Simulation summary

TaNb2VC2 (Cm) by r²SCAN => cell volume per atom 13.3 Å3/atom
cubic strontium titanate (Pm-3m), +1.6% (001) biaxial strain by rigid-ion Morse (force field) => cell volume per atom 12.3 Å3/atom [observed: unstrained SrTiO3 (Pm-3m): volume 11.91 Å³/atom (diffraction)]
WTiMo2S8 (P-6m2) by GFN1-xTB (tight binding) (remark: doubtful: it relaxed to a cell whose proportions differ from the given one's by over 8%) => cell volume per atom 17.4 Å3/atom
ZrSi3O8 (C2/m) by GGA-PBE => cell volume per atom 9.2 Å3/atom
antifluorite magnesium germanide (Fm-3m), using the Mg2Si cell parameters by r²SCAN => bulk modulus B 59 GPa [observed: unstrained Mg2Ge (Fm-3m): bulk modulus 54.6 GPa (single crystal, from measured single-crystal elastic constants)]
rhombohedral lanthanum ferrite by HSEsol => net magnetic moment μ 1.00 Bohr magnetons per atom [observed: LaFeO3 (orthorhombic perovskite, Pnma): saturation moment per atom 0.0088 μB (single crystal, in a saturating field, weak ferromagnetic moment of canted antiferromagnet)]
Bi2 In3 Sb2 Sc1 Te12, 2D sheet, strained -1.5% along both in-plane axes by HSEsol => computed VBM–CBM gap 0.45 eV
Cr2 Hf1 N4 Ti1 (P2/m) by WC => electronic density of states near the Fermi level (within about 0.2 eV) 0.258 states/eV per atom, spin polarization P close to the Fermi level -68.57 %, maximum spin magnetic moment on a single atom 2.178 μB
Ge3 O8 Si1 (C2) by GGA-PBE => static dielectric constant ε0 5.2
Ga1 I1 Mg1 Se2 (P2/m) by PET-OMat-S+D3(BJ) (machine-learned potential) => wavenumber of the lowest-lying optical phonon at the Brillouin zone centre (negative if imaginary) 43.87 1/cm
O3-NaRhO2 by GGA-PBEsol => wavenumber of the lowest-lying optical phonon at the Brillouin zone centre (negative if imaginary) 174.7 1/cm, direction-averaged optical dielectric constant 6.763, orientationally averaged refractive index in the long-wavelength limit 2.601
Mg1 S2 Zn1 (Cm), under biaxial strain of +2.4% in the (001) plane, other dimensions fixed by MACE-MPA-0 (machine-learned potential) => strain energy per atom 10.86 meV/atom, ⟨σ∥⟩ (tension positive) 3.157 GPa